First-principles data

Compound, Symmetry, System, Theory, Remark, Result, measured
tantalum oxide Ta₂O₅, Pmmn, at 3 GPa, PBE, -, mean atomic volume 14.0 A^3/atom, Ta2O5 (Pmmm) at ambient pressure: volume = 12.73 Å³/atom (diffraction)
lithium copper tungsten oxide Li₂CuW₂O₈, P1̄, -3% uniaxial strain along [100], revPBE, -, maximum local spin moment 0.573 μ_B, "Li2CuW2O8 (P-1): ordered moment = 0.65 μB (for Cu, at 1.5 K, by neutron diffraction, on a polycrystal)"
W2MoS6, -, "sheet, +2.4% uniaxial strain along a shortest lattice vector", PBE+rVV10L, -, IP 5.82 eV, -
ordered Ba₀.₅Sr₀.₅TiO₃, Pm, -3% uniaxial strain along [100], PBE, -, mean atomic volume 12.8 A^3/atom, -
AuBiP₂O₇, C2, -, PBE0@PBE, -, calculated band gap 5.26 eV, -
La2Ni7, R-3m, -2% biaxial strain in the (0001) plane, PBEsol, -, density of states N(E) averaged over approximately EF ± 0.4 eV 0.894 states/eV per atom; E_strain 9.223 meV atom⁻¹; mean biaxial stress (tension positive) -5.249 GPa, -
tungsten zirconium nitride WZrN₂, P6₃/mmc, -, PET-OMat-S (machine-learned potential), -, mean atomic volume 11.2 A^3/atom, -
strontium cerium oxide SrCeO₃, P3m1, +1.6% biaxial strain in the (0001) plane, CHGNet 0.3.0 (machine-learned potential), -, E_strain 4.955 meV atom⁻¹; mean biaxial stress (tension positive) 3.099 GPa, -
face-centered cubic Hf, -, -, PBEsol, -, volumetric mass density 13.80 g/cm³; ⟨dNN⟩ 3.120 Å; length of lattice vector a 4.413 Å; mean bond length between the Hf site and its 12 nearest neighbours 3.120 Å, "Hf (hcp, P63/mmc): density = 13.31 g/cm³"
strontium zirconium ruthenium silicide SrZrRu₆Si₄, P6/mmm, at 2 GPa, PBEsol, -, volumetric change -0.995 %, -
lanthanum yttrium aluminum oxide LaYAl₂O₆, R32, -1.2% biaxial strain in the (0001) plane, PBEsol, -, lowest q = 0 optical phonon frequency ν_opt (minus sign if imaginary) -101.8 cm⁻¹; one-third of the trace of the high-frequency dielectric tensor 4.516; zero-frequency electronic refractive index (directional average) 2.125; birefringence Δn (ne − no) -0.031, -
NiAl₂ intermetallic, P3̄m1, -, PBE, doubtful, average vF 5.746 10⁵ m/s, -
TlNbSe₂Te₂, P6̄m2, -, r2SCAN, -, density of states N(E) averaged over approximately EF ± 0.2 eV 1.088 states/eV per atom, -
ordered Sn₀.₅Ge₀.₅Se₀.₂₅Te₀.₇₅, Cm, +1.5% uniaxial strain along [001], PBE, doubtful: the gap is so narrow that the bands may be inverted, electron effective mass 0.17 m0, -
Li₂BiAsF₁₂, P1̄, +1% uniaxial strain along [001], PBE, -, electron effective mass 2.02 m0, -
ordered InP₀.₄As₀.₆, Imm2, "+1.5% biaxial strain in the (010) plane, other dimensions held", LDA, -, E_strain 5.441 meV atom⁻¹; mean biaxial stress (tension positive) 2.103 GPa, -